Compound; Symmetry; System; experiment; Functional; Remark; Result
V2MoS6; P42/mnm; P = 15 GPa; -; r2SCAN; -; volume 16 Å³/atom
ZrTiN2; P-6m2; -; -; PBE; -; volume 11 Å³/atom
1T-NbTe2; P-3m1; strained +2.25% in shear between [1-100] and [0001]; -; PBE+D3(BJ); -; lowest optical phonon at the zone centre (negative if imaginary) 110.6 cm⁻¹
anatase HfO2; I41/amd; (001) in-plane biaxial strain of -3%; unstrained HfO2 (P21/c): volume = 11.53 Å³/atom (diffraction); PET-OMAD-S (machine-learned potential); -; volume 14 Å³/atom
LiBTe2; R3m; -; -; PBEsol; -; calculated band gap 0.0 eV
AgLiS; Cmcm; +1% biaxial strain in the (010) plane; -; LDA; -; volume 17 Å³/atom
WMo3O12; -; atomically thin sheet; -; PBE; doubtful; ionization potential 8.5 eV
In2SeS; -; atomically thin sheet; -; SCAN; -; electron effective mass 0.23 m_e
CoNi2Cu2; R-3m; -; -; revPBE; -; magnetic moment 0.6 μB/atom
W3S5Se; -; sheet, +2.25% uniaxial strain along a shortest lattice vector; -; PBEsol; -; electron effective mass 0.30 m_e
CaCl2; Fm-3m; -; CaCl2 (Pnnm): density = 2.15 g/cm³ (given as specific gravity); PBEsol; -; "density 2.536 g/cm³; mean distance to the nearest neighbour 2.868 Å; lattice constant a 6.624 Å; mean distance from the Cl site to its 4 nearest neighbours 2.868 Å"
Pb2ZrTiO6; P4/mmm; -; -; PBE; -; volume 14 Å³/atom
CrMn2AlN; P4/mmm; -; -; PET-OMat-S (machine-learned potential); -; bulk modulus 172 GPa
SiGe11; P3m1; -; -; PET-MAD-S 1.6 (machine-learned potential); -; elastic constant C44 33.36 GPa
face-centered cubic Pt; -; (111) in-plane biaxial strain of +1.2%; -; MEAM (force field); -; "energy relative to the unstrained cell 4.361 meV/atom; mean in-plane stress, positive in tension 3.768 GPa"
ZrSiS; P4/nmm; (110) in-plane biaxial strain of -0.8%; unstrained ZrSiS (P4/nmm): volume = 16.86 Å³/atom (diffraction); PET-MAD-S 1.6 (machine-learned potential); -; volume 17 Å³/atom